Calculated properties

formula	symmetry	system	functional	remark	result	experiment
Ga2Au2Te3Se	C2, monoclinic	-3.6% equibiaxial strain in (001), other strain components zero	GGA-PBEsol	-	ΔE vs. the undeformed cell 31.25 meV atom⁻¹; mean in-plane stress σ∥ (positive = tensile) -5.364 GPa	-
BaPt2Au4	I4/mmm	-	r²SCAN	-	a-axis length 7.080 Å; lattice constant c 5.536 Å; density 15.74 g/cm3; nearest-neighbor distance averaged over all atoms 2.816 Å	-
Nb6CN5	P-6m2, hexagonal	-	PET-OMat-S (machine-learned potential)	-	G_Hill 197.0 GPa; E_Hill 486.2 GPa; C11 548.0 GPa; C12 173.4 GPa; C13 147.4 GPa; C33 726.1 GPa	-
alpha-WP2	-	under +5.4% shear between [100] and [010]	r²SCAN	-	calculated electronic band gap 0.00 eV	unstrained WP2 (Cmc21): band gap 0 eV (a metal, no gap)
SnAu	R-3m, rhombohedral	-	PET-MAD-S 1.6 (machine-learned potential)	-	relative total energy (P63/mmc phase taken as zero) 74.48 meV atom⁻¹	-
Zn2CaP2	P-3m1, trigonal	-	rev-vdW-DF2	-	calculated direct band gap 0.943 eV	-
zinc-blende BP	F-43m	-3% biaxial strain in the (110) plane	TM	-	volume per atom 10.9 Å3/atom	unstrained BP (F-43m): volume 11.77 Å³/atom (diffraction)
Ag2ZnGeS4	I-42m	-	PET-OMat-S (machine-learned potential)	-	bulk modulus 59 GPa	-
GaRh7	Fm-3m, cubic	-	LDA	-	density of states within about 0.2 eV of the Fermi energy 1.067 states/eV per atom	-
AgLaF4	P4/mmm, tetragonal	-	r²SCAN	-	ε∞ (isotropic average) 2.612; directionally averaged long-wavelength refractive index 1.616; Δn (ne − no) -0.018	-
Rb4SeTe	R-3m, rhombohedral	-	PET-OMat-S+D3(BJ) (machine-learned potential)	-	E_form -1.03 eV/atom	-
RuSc2Mg3	P4/mmm, tetragonal	-	AM05	-	lowest ω_opt(Γ) (< 0 if imaginary) 101.1 cm^-1	-
Cs2HgSe2	I4/mmm	-	GGA-PBEsol	-	lowest ω_opt(Γ) (< 0 if imaginary) 12.35 cm^-1; ε∞ (isotropic average) 3.543; mean κ_lat (T = 300 K) 0.760 W/(m·K); κph(300 K) perpendicular to the c axis 0.819 W/(m·K); phonon thermal conductivity along the c-axis at 300 K 0.644 W/(m·K); isotropic average of the lattice thermal conductivity tensor at 300 K in the absence of isotopic disorder 0.760 W/(m·K)	-
Zn3HgS4	Cm, monoclinic	-	Stillinger-Weber (force field)	-	lowest ω_opt(Γ) (< 0 if imaginary) 69.51 cm^-1	-
CuAl	Pm-3m	+0.8% biaxial strain in the (001) plane	HISS	doubtful	ΔE vs. the undeformed cell 0.387 meV atom⁻¹	-
NiBi2	C2/m	+2.4% uniaxial strain along [001]	HISS	-	density of states within about 0.2 eV of the Fermi energy 0.345 states/eV per atom; ΔE vs. the undeformed cell 2.616 meV atom⁻¹; stress along the uniaxial loading direction (positive for tension) 1.481 GPa	-
Ga3PdLa	I4mm, tetragonal	-	MACE-MPA-0 (machine-learned potential)	-	lowest ω_opt(Γ) (< 0 if imaginary) 70.12 cm^-1	-
SrCl4	P-1, triclinic	-	WC	-	calculated direct band gap 2.711 eV	-
TiHf2Hg	P4/mmm, tetragonal	-	HSE	-	E_form -0.08 eV/atom	-
Be2LiNaP2	P-3m1, trigonal	-	PET-OMAD-S (machine-learned potential)	-	G_Hill 39.59 GPa; E_Hill 94.94 GPa; C11 188.4 GPa; C12 45.76 GPa; C13 19.18 GPa; C33 44.98 GPa	-
BaAg2SiSe4	I-42m	+1% biaxial strain in the (001) plane	HSE	without LO-TO splitting	highest phonon wavenumber at q = 0 (without LO–TO splitting) 415 cm^-1	-
Cu3NiLa2	Pmm2, orthorhombic	-	BEEF-vdW	-	volume per atom 21.0 Å3/atom	-
AuPtSr2	P4/mmm, tetragonal	-	r²SCAN	-	density 9.017 g/cm3; nearest-neighbor distance averaged over all atoms 3.209 Å; a-axis length 3.735 Å; lattice constant c 7.488 Å; mean distance between the strontium site and the 14 closest atoms 3.453 Å	-
SnSr2	Fm-3m, cubic	at 8 GPa	PBEsol+SOC	doubtful: the gap is so narrow that the bands may be crossed or inverted	calculated direct band gap 0.080 eV	-
GaIn3ScN5	R3m, rhombohedral	-	HSE	-	E_form -0.37 eV/atom	-
Sn2AgCsO3	C2, monoclinic	-	HSE	-	calculated direct band gap 1.928 eV	-
Zn3CdSTe3	R3m, rhombohedral	-	GGA-PBEsol	-	C13 35.08 GPa; C33 92.85 GPa; C44 19.77 GPa; ν_VRH 0.317; vL (polycrystal) 3.853 km s⁻¹; transverse sound velocity vt of the polycrystalline aggregate 1.996 km s⁻¹	-
AgBr	P42/mnm, tetragonal	-	TASK	-	calculated direct band gap 2.606 eV	AgBr (phase not stated): smallest direct gap 4.44 eV (4.2 K, exciton peak plus binding energy, optical absorption)
Ga2YSi2	C2/m, monoclinic	-	GGA-PBEsol	-	density 5.113 g/cm3; nearest-neighbor distance averaged over all atoms 2.521 Å; a-axis length 5.636 Å; lattice parameter b 5.708 Å; lattice angle β of the conventional cell 106.2 deg; mean distance between the gallium site and the 8 closest atoms 2.765 Å	-
AlGa2CuIr2Ti3	Amm2, orthorhombic	-	HISS	-	volume per atom 14.5 Å3/atom	-
CoNi2Si6	P-3m1	-	r²SCAN	-	a-axis length 3.766 Å; lattice constant c 9.316 Å; density 5.005 g/cm3; nearest-neighbor distance averaged over all atoms 2.291 Å	-
C2BiO3	C2/m	-1.6% biaxial strain in the (100) plane	r2SCAN+D3(BJ)	without LO-TO splitting	highest phonon wavenumber at q = 0 (without LO–TO splitting) 1825 cm^-1	-